{"formula": "CdZnSn2As4", "sg": "I-4", "xc": "HSE06+D3", "calculated smallest valence-to-conduction band separation at the same k-point [eV]": 0.66, "calculated band gap including spin-orbit coupling [eV]": 0.54, "mass per unit volume [g/cm³]": 5.76, "energy above the lowest-energy combination of other phases [meV atom⁻¹]": 5}
{"formula": "Ca3SeO6", "sg": "R-3", "xc": "HSE06 hybrid DFT", "calculated smallest valence-to-conduction band separation at the same k-point [eV]": 5.20}
{"formula": "hexagonal Ge2Sb2Te5", "xc": "HSE06+D3", "calculated smallest valence-to-conduction band separation at the same k-point [eV]": 0.26, "calculated band gap including spin-orbit coupling [eV]": 0.00, "mass per unit volume [g/cm³]": 6.74, "energy above the lowest-energy combination of other phases [meV atom⁻¹]": 5, "experiment": "optical gap = 0.5 eV (hexagonal), density = 6.441 g/cm³ (trigonal, X-ray density)"}
{"formula": "Sr2La8ZrSi5O26", "sg": "P1", "xc": "HSE06 hybrid DFT", "calculated smallest valence-to-conduction band separation at the same k-point [eV]": 5.90, "calculated band gap including spin-orbit coupling [eV]": 5.90}
{"formula": "kesterite Cu2ZnSnSe4", "sg": "I-4", "xc": "HSE06 hybrid DFT", "calculated smallest valence-to-conduction band separation at the same k-point [eV]": 0.88, "calculated band gap including spin-orbit coupling [eV]": 0.81, "mass per unit volume [g/cm³]": 5.54, "energy above the lowest-energy combination of other phases [meV atom⁻¹]": -13, "experiment": "band gap = 1.0 eV, density = 5.671 g/cm³ (tetragonal, single crystal, grown by Bridgman method, X-ray density)"}
{"formula": "W3MoS8", "sg": "P-6m2", "xc": "HSE06 hybrid DFT", "calculated smallest valence-to-conduction band separation at the same k-point [eV]": 1.85, "experiment": "Mo0.25W0.75S2 (alloy, P63/mmc): optical gap = 1.9 eV (1 layer, reflectance contrast at room temperature)"}
{"formula": "MgAl2S4", "sg": "R-3m", "xc": "HSE06 hybrid DFT", "calculated smallest valence-to-conduction band separation at the same k-point [eV]": 3.17, "experiment": "MgAl2S4 (Pnma): band gap = 4.33 eV (single crystal, 13 K, optical absorption)"}
{"formula": "Mg2HgZnS4", "sg": "I-42m", "xc": "r²SCANh", "calculated smallest valence-to-conduction band separation at the same k-point [eV]": 2.81, "calculated band gap including spin-orbit coupling [eV]": 2.79, "mass per unit volume [g/cm³]": 4.08, "energy above the lowest-energy combination of other phases [meV atom⁻¹]": 28}
{"formula": "Ag2ZnSiSe3S", "sg": "Cm", "xc": "HSE06 hybrid DFT", "calculated smallest valence-to-conduction band separation at the same k-point [eV]": 1.64}
{"formula": "CaHfN2", "sg": "P43212", "xc": "HSE06 hybrid DFT", "calculated smallest valence-to-conduction band separation at the same k-point [eV]": 2.81, "calculated band gap including spin-orbit coupling [eV]": 2.79}
{"formula": "CdS2O6F2", "sg": "P-3", "xc": "HSE06 hybrid DFT", "calculated smallest valence-to-conduction band separation at the same k-point [eV]": 7.39}
{"formula": "MgHgZn2Se4", "sg": "I-42m", "xc": "HSE06 hybrid DFT", "calculated smallest valence-to-conduction band separation at the same k-point [eV]": 1.98}
{"formula": "Ba3In2Sb4", "sg": "Pnnm", "xc": "HSE06 hybrid DFT", "calculated smallest valence-to-conduction band separation at the same k-point [eV]": 0.47}
{"formula": "Rb2Li2SiO4", "sg": "P-1", "xc": "HSE06 hybrid DFT", "calculated smallest valence-to-conduction band separation at the same k-point [eV]": 5.82}
{"formula": "AgGa5S8", "sg": "F-43m", "xc": "HSE06 hybrid DFT", "calculated smallest valence-to-conduction band separation at the same k-point [eV]": 1.18}
{"formula": "MgCd2ZnSe4", "sg": "I-4", "xc": "r2SCAN meta-GGA", "calculated smallest valence-to-conduction band separation at the same k-point [eV]": 1.72}
{"formula": "ZnSiO3", "sg": "Ibam", "xc": "HSE06 hybrid DFT", "calculated smallest valence-to-conduction band separation at the same k-point [eV]": 5.56, "mass per unit volume [g/cm³]": 3.35, "energy above the lowest-energy combination of other phases [meV atom⁻¹]": 33, "experiment": "ZnSiO3 (amorphous): density = 3.86 g/cm³ (glass)"}
{"formula": "Rb2Ca(SeO3)2", "sg": "R-3m", "xc": "HSE06 hybrid DFT", "calculated smallest valence-to-conduction band separation at the same k-point [eV]": 6.01, "calculated band gap including spin-orbit coupling [eV]": 5.95, "mass per unit volume [g/cm³]": 3.90, "energy above the lowest-energy combination of other phases [meV atom⁻¹]": -18}
{"formula": "LaIn7Se20", "sg": "Cm", "xc": "HSE06 hybrid DFT", "calculated smallest valence-to-conduction band separation at the same k-point [eV]": 1.51, "calculated band gap including spin-orbit coupling [eV]": 1.43}
{"formula": "Li2SiOS2", "sg": "Cmc21", "xc": "HSE06 hybrid DFT", "calculated smallest valence-to-conduction band separation at the same k-point [eV]": 4.70, "mass per unit volume [g/cm³]": 1.96, "energy above the lowest-energy combination of other phases [meV atom⁻¹]": 46}
{"formula": "InAl2Sb3", "sg": "Cc", "xc": "HSEsol", "calculated smallest valence-to-conduction band separation at the same k-point [eV]": 1.62, "calculated band gap including spin-orbit coupling [eV]": 1.38, "mass per unit volume [g/cm³]": 4.88, "energy above the lowest-energy combination of other phases [meV atom⁻¹]": 1}
{"formula": "CuBe2GaTe4", "sg": "I-42m", "xc": "HSE06 hybrid DFT", "calculated smallest valence-to-conduction band separation at the same k-point [eV]": 2.33}
{"formula": "MgAl2GeN4", "sg": "Pmn21", "xc": "HSE06 hybrid DFT", "calculated smallest valence-to-conduction band separation at the same k-point [eV]": 4.88, "calculated band gap including spin-orbit coupling [eV]": 4.87}
{"formula": "stannite Cu2MnGeTe4", "xc": "r²SCAN+rVV10", "calculated smallest valence-to-conduction band separation at the same k-point [eV]": 0.29}